- Cs4LaTaP4 (I222): HSE calculated Eg (direct) 1.29 eV
- CrFeP2 (Pmn21): r²SCAN magnetization M 0.79 Bohr magnetons per atom
- RbAuF4 (I4/mcm): r²SCAN+rVV10 calculated Eg (direct) 3.03 eV
- Tm3NiGe5 (R32): GGA-PBE (remark: 4f levels left out) calculated band-gap energy 0.00 eV
- glaserite-type Rb3NaRu2O8: r²SCAN maximum spin polarization of the current over all directions 0.0 %, largest altermagnetic band splitting 0.00 eV, mean altermagnetic band splitting 0.000 eV
- Cs2KAuF6 (P4/m): r²SCAN+rVV10 ρ 5.16 g/cm3, energy relative to the most stable decomposition products 11 meV atom⁻¹, cohesive energy Ec 3.52 eV atom⁻¹
- Cs2NaCuH6 (I4/mmm): r²SCAN formation energy per atom -0.08 eV atom⁻¹
- metaboric acid (P212121): HSE calculated Eg (direct) 8.82 eV
- Cr3B4 (Immm): r²SCAN ρ 5.90 g/cm3, energy relative to the most stable decomposition products 21 meV atom⁻¹, cohesive energy Ec 5.40 eV atom⁻¹, DOS at EF 0.51 per eV per atom; vs experiment: density = 5.8 g/cm³ (D7b, orthorhombic, calculated from the unit cell)
- Ca2MnFe2O8 (C2): r²SCAN+U magnetization M 0.00 Bohr magnetons per atom
- VMoCl6 (R-3): r²SCAN+U max. atomic moment 2.18 Bohr magnetons, μ0M 0.33 T, energy change from FM to the most stable non-FM ordering 7.9 meV per magnetic atom
- CuZn2GaSe4 (P-42m): r²SCANh calculated Eg (direct) 1.41 eV, ρ 5.42 g/cm3, energy relative to the most stable decomposition products 10 meV atom⁻¹
- tungsten monoboride (P-6m2), NM calculation: GGA-PBE ρ 14.01 g/cm3, cohesive energy Ec 7.24 eV atom⁻¹, DOS at EF 0.88 per eV per atom; vs experiment: WB (tetragonal, I41/amd): cohesive energy = 7.73 eV per atom (atomization energy from thermochemical data at 298 K); WB (α, tetragonal, I41/amd): density = 16 g/cm³ (theoretical density)
- Ta3Fe2Si3 (Cmcm): GGA-PBE formation energy per atom -0.58 eV atom⁻¹
- La4Al5Si3H4 (Pmm2): r²SCAN magnetization M 0.00 Bohr magnetons per atom
- Hf2TiO6 (P21/c): GGA-PBE formation energy per atom -3.28 eV atom⁻¹
- TlFeSe2 (C2/m): GGA-PBE max. atomic moment 2.71 Bohr magnetons, μ0M 0.00 T, energy change from FM to the most stable non-FM ordering -402 meV per magnetic atom; vs experiment: ordered moment = 2.1 μB (powder, for Fe, neutron diffraction)
- RbMn2CuP2 (I4/mmm): r²SCAN ρ 4.19 g/cm3, cohesive energy Ec 3.48 eV atom⁻¹
- NaPt3Cd4 (P4/mmm): r²SCAN formation energy per atom -0.32 eV atom⁻¹
- NiMn2Cl6 (Pnnm): r²SCAN+U largest altermagnetic band splitting 0.31 eV, mean altermagnetic band splitting 0.068 eV, stabilization energy of the best altermagnetic state over the best non-altermagnetic state 7.6 meV per magnetic atom
- Ba(CN)2 (Pnma): r²SCAN formation energy per atom -0.45 eV atom⁻¹; vs experiment: Ba(CN)2 (phase not stated): formation enthalpy = -47.9 kcal/mol (298 K)
- EuSe2 (I4/mcm): GGA-PBE formation energy per atom -1.37 eV atom⁻¹
- Pr3Ta2N6 (I4/mmm): r²SCAN (remark: 4f levels left out) calculated band-gap energy 0.00 eV
- K2NaCuCl6 (Fm-3m): r²SCAN+rVV10 μ0M 0.00 T